Calculated properties

At the PET-OMAD-S+D3(BJ) (machine-learned potential) level, Sr2SI2 (space group P-3m1) shows a volume of 33.6 A^3/atom.

At the PET-MAD-S 1.6 (machine-learned potential) level, AgPt4La (space group F-43m) shows a volume of 18.7 A^3/atom.

At the OFR2 level, ZrCaP (space group P4/nmm) shows a volume of 21.7 A^3/atom.

At the r²SCAN+D3(BJ) level, Ge2S3Se (space group Cm) shows a volume of 26.8 A^3/atom.

According to SevenNet-l3i5+D3(BJ) (machine-learned potential), SnOsNbLi (space group F-43m) has a volume of 15.9 A^3/atom.

Experiment gives unstrained Co2B (I4/mcm) a volume of 8.85 Å³/atom (diffraction). According to r²SCAN, Co2B (dicobalt boride) (space group I4/mcm) (under biaxial strain of +1.6% in the (001) plane) has a volume of 8.7 A^3/atom.

According to HSE06+D3(BJ), IrCrS (space group Cmcm) has a volume of 15.3 A^3/atom.

According to rMS-RPBEl, ZnPtTi (space group Cmcm) has a volume of 15.4 A^3/atom.

At the r²SCAN+SOC level, Ag2Cu3Ni (space group P-3m1) (ε_[0001] = +2%, uniaxial) shows a volume of 13.5 A^3/atom.

At the vdW-DF3-opt2 level, CrW2Se4Te2 (space group P3m1) (remark: not the ground state; doubtful) shows a volume of 22.2 A^3/atom.

At the PET-OMAD-S (machine-learned potential) level, Zn2BeSe2Te (space group P3m1) shows a volume of 22.3 A^3/atom.

According to PET-MAD-S 1.6 (machine-learned potential), AgBa2As (space group Fm-3m) has a volume of 32.8 A^3/atom.

According to TM, Zr4InAl (space group P-6m2) has a volume of 21.2 A^3/atom.

At the PET-MAD-S 1.6+D3(BJ) (machine-learned potential) level, 1T-HfSe2 (space group P-3m1) (-0.5% uniaxial strain along [11-20]) shows a volume of 25.1 A^3/atom.

At the CHGNet 0.3.0 (machine-learned potential) level, Bi5SbWO12 (space group P1) (+3% biaxial strain in the (010) plane) shows a volume of 16.4 A^3/atom.

According to r²SCAN+rVV10, Hg4S2SeTe (space group I-42m) has a volume of 28.6 A^3/atom.

As measured, Au (Fm-3m) has a volume of 16.88 Å³/atom (293 K, diffraction). According to SCAN, Au (space group Im-3m) has a volume of 17.1 A^3/atom.

At the optB88-vdW level, MgCd2ZnSe4 (space group Pm) (at 1 GPa) shows a volume of 26.7 A^3/atom.

At the rVV10 level, As4Se5 (space group P21/m) shows a volume of 28.2 A^3/atom.

At the r²SCAN level, Al2CuAgTe4 (space group I-4) (under biaxial strain of +3% in the (100) plane) shows a volume of 29.7 A^3/atom.

Experimentally, GaNbO4 (C2) has a volume of 12.59 Å³/atom (diffraction). At the MACE-MPA-0 (machine-learned potential) level, GaNbO4 (gallium niobate) (space group F-43m) shows a volume of 26.0 A^3/atom.

At the vdW-DF-cx level, MgPd2Ca2 (space group Immm) shows a volume of 22.2 A^3/atom.

According to PET-MAD-S 1.6 (machine-learned potential), Cu6TiIr (space group P4/mmm) has a volume of 12.5 A^3/atom.

According to MACE-MPA-0 (machine-learned potential), Sn2Au5 (space group P4/mmm) has a volume of 21.1 A^3/atom.

At the rev-vdW-DF2 level, F (fluorine) (space group Fmmm) (pressurized to 2 GPa) shows a volume of 12.9 A^3/atom.

According to r²SCAN, AlLuIn2S6 (space group R3) has a volume of 21.3 A^3/atom.

According to r²SCAN, Cu3TlS2 (space group P-3m1) has a volume of 23.1 A^3/atom.

At the GGA-PBEsol level, MgZn2S3 (space group P31m) shows a volume of 20.3 A^3/atom.

At the DFT-LDA level, GaCuSTe (space group I212121) shows a volume of 21.6 A^3/atom.

At the DFT-LDA level, NbAu4 (space group I4/m) shows a volume of 16.6 A^3/atom.

At the GGA-PBEsol level, Nb3V2Cr (space group Cmmm) (+1.2% biaxial strain in the (001) plane) shows a volume of 15.1 A^3/atom.

According to r²SCAN0, ZnPb5Se2Te4 (space group P3m1) has a volume of 40.0 A^3/atom.